Computed values

Q: What does AFQMC on cohesion (with the RPA's size correction) give for wulfenite (PbMoO4) in I41/a?
A: The E$_{coh}$ (AFQMC) is 5.35 eV atom⁻¹ and the correlation fraction of the cohesive energy (E$_{coh}$^corr/E$_{coh}$) is 58 %.

Q: What does r2SCAN+rVV10 give for Y$_2$Rh$_3$AuZn$_2$ in P4/mmm?
A: The heat of formation is -0.60 eV atom⁻¹.

Q: What does DFT (r2SCAN) give for Mn$_2$CoB in C2/m?
A: The net spin moment is 0.00 μB per atom.

Q: What does r2SCAN+U give for LiMg$_2$CoMn$_2$O$_8$ in P4$_3$2$_1$2?
A: The bulk modulus K is 160 GPa.

Experimentally, CsAu (Pm-3m) has an optical gap of 2.6 eV (optical absorption).
Q: What does hybrid DFT (HSE06) give for caesium auride (CsAu) in F$\bar{4}$3m?
A: The calculated minimum vertical gap between the valence and conduction bands is 3.36 eV and the calculated band gap including spin-orbit coupling is 3.30 eV.

Task: estimate the r2SCAN with spin-orbit coupling in second variation result for WMn$_5$Al$_2$ in P4/mmm.
Answer: r2SCAN orbital moment on the atom with the largest magnetic moment -0.001 μ_B

Task: estimate the DFT (PBEsol) result for ScNi$_3$H in Pm$\bar{3}$m.
Answer: cell volume per atom 10.1 Å³ per atom

Q: What does DFT (r2SCAN) give for Hf$_2$Mn$_4$Al$_3$C$_3$ in Cmcm?
A: The heat of formation is -0.43 eV atom⁻¹.

Q: What does DFT (r2SCAN) give for Fe$_2$Al$_2$Si$_3$ in Cmcm?
A: The heat of formation is -0.11 eV atom⁻¹.

Task: estimate the r2SCAN+rVV10 result for MgSc$_2$WTe$_6$ in P$\bar{1}$.
Answer: heat of formation -0.91 eV atom⁻¹

Q: What does DFT (PBEsol) give for Pt$_2$MoO$_7$ in P2$_1$/c?
A: The bulk modulus K is 167 GPa.

Q: What does r2SCAN+rVV10 give for the (100) surface of rutile MgF2 in P42/mnm?
A: The γ$_{surf}$ is 1.01 J m-2.

Q: What does DFT (r2SCAN) give for Sc3RhB2 in Pmmm?
A: The cell volume per atom is 14.7 Å³ per atom.

Task: estimate the DFT (r2SCAN) result for Nb$_6$C in P2$_1$/m (nonmagnetic calculation).
Answer: crystal density 8.34 g/cm3, E$_{coh}$ per atom 6.80 eV atom⁻¹ and total DOS at the Fermi energy 1.037 per eV per atom

Task: estimate the DFT (r2SCAN) result for AuGaSiF$_6$ in R3m.
Answer: crystal density 4.66 g/cm3, formation energy with respect to competing phases 285 meV/atom and E$_{coh}$ per atom 4.27 eV atom⁻¹

Q: What does hybrid DFT (HSE06) give for Rb2CdOF2 in Immm?
A: The calculated energy band gap is 2.66 eV.

Q: What does DFT (r2SCAN) give for the (01$\bar{1}$2) face of CaPb(BO$_3$)$_2$ in R$\bar{3}$?
A: The γ$_{surf}$ is 0.83 J m-2.

Q: What does r2SCAN+rVV10 give for Ru$_3$Te$_5$ in P2$_1$/c?
A: The crystal density is 8.77 g/cm3, the formation energy with respect to competing phases is 74 meV/atom and the E$_{coh}$ per atom is 4.39 eV atom⁻¹.

Q: What does DFT (r2SCAN) give for Ba$_3$LaCuAs$_4$ in P2$_1$/c?
A: The heat of formation is -1.22 eV atom⁻¹.

Task: estimate the DFT (r2SCAN) result for NbMoO$_2$ in P2$_1$/c.
Answer: heat of formation -1.95 eV atom⁻¹

Experiment gives MoSi2 (P6222) a density of 6.29 g/cm³ (C40, hexagonal, X-ray).
Q: What does DFT (r2SCAN) give for β-moly disilicide?
A: The crystal density is 6.33 g/cm3, the formation energy with respect to competing phases is 30 meV/atom and the E$_{coh}$ per atom is 5.43 eV atom⁻¹.

Task: estimate the DFT (r2SCAN) result for Ba$_2$HfNbTe$_6$ in P$\bar{1}$.
Answer: heat of formation -1.25 eV atom⁻¹

Task: estimate the r2SCAN+rVV10 result for CoInIrS$_4$ in C2/m.
Answer: crystal density 6.61 g/cm3, formation energy with respect to competing phases 156 meV/atom and E$_{coh}$ per atom 4.38 eV atom⁻¹

Q: What does r2SCAN+rVV10 give for RhTaMoO$_7$ in P2$_1$?
A: The crystal density is 7.12 g/cm3, the formation energy with respect to competing phases is 35 meV/atom and the E$_{coh}$ per atom is 6.16 eV atom⁻¹.